Computed values

At the DFT (LDA) level, V4Ba3O13 (space group C2/c, no. 15) shows a volume per atom of 15.8 A^3/atom. In experiments on V4Ba3O13 (C2/c), the volume is 16.68 Å³/atom (diffraction).
According to r²SCAN+D3, MnBi2Te4 (space group R-3m, no. 166) (remark: D3 may have made this false) has a volume per atom of 31.9 A^3/atom. Experiment gives it a volume of 31.69 Å³/atom (diffraction).
At the r²SCANh level, beta-RuP4 shows a volume per atom of 15.5 A^3/atom. Experiment gives it a volume of 15.44 Å³/atom (diffraction).
According to BLYP, Rb2In2Te6O16 (space group P-1, no. 2) has a volume per atom of 19.6 A^3/atom. In the lab, it shows a volume of 17.27 Å³/atom (298 K, diffraction).
According to vdW-DF3-opt2, trigonal ZrLi2F6 has a volume per atom of 11.1 A^3/atom. In experiments on ZrLi2F6 (P-31m), the volume is 11.09 Å³/atom (diffraction).
At the LAK level, Co3YB2 (space group P6/mmm, no. 191) shows a volume per atom of 11.3 A^3/atom. Experimentally, it has a volume of 11.11 Å³/atom (diffraction).
At the DFT (LDA) level, orthorhombic PdSe2 shows a volume per atom of 18.9 A^3/atom. Experimentally, it has a volume of 21.20 Å³/atom (diffraction).
According to r²SCAN0, Al3Ni2Ce (space group P6/mmm, no. 191) has a volume per atom of 16.4 A^3/atom.
According to DFT-PBEsol, CeRh3 (space group Pm-3m) has a volume per atom of 16.0 A^3/atom. Measurements on CeRh3 (Pm-3m) find a volume of 16.28 Å³/atom (diffraction).
At the PBE+D3 level, A15 AuNb3 shows a volume per atom of 17.3 A^3/atom. As measured, AuNb3 (Pm-3n) has a volume of 17.73 Å³/atom (diffraction).
At the revPBE+D3 level, forsterite (Mg2SiO4) (space group Pnma) shows a volume per atom of 10.4 A^3/atom. Experimentally, it has a volume of 10.34 Å³/atom (diffraction).
At the DFT-HSE06 level, Cd12Ge17B8O58 (space group P-4, no. 81) shows a volume per atom of 11.1 A^3/atom. In the lab, it shows a volume of 11.02 Å³/atom (293 K, diffraction).